First-principles data

Experiment gives SrRh2B2 (Fddd) a volume of 15.02 Å³/atom (diffraction). orthorhombic strontium rhodium boride SrRh2B2 in Fddd was studied in r2SCAN meta-GGA, where its volume per atom equals 15.1 A^3/atom.
Within r2SCAN+rVV10, monoclinic potassium mercury cadmium selenide K2Hg2CdSe4 in C2/m is found to have a volume per atom of 27.8 A^3/atom.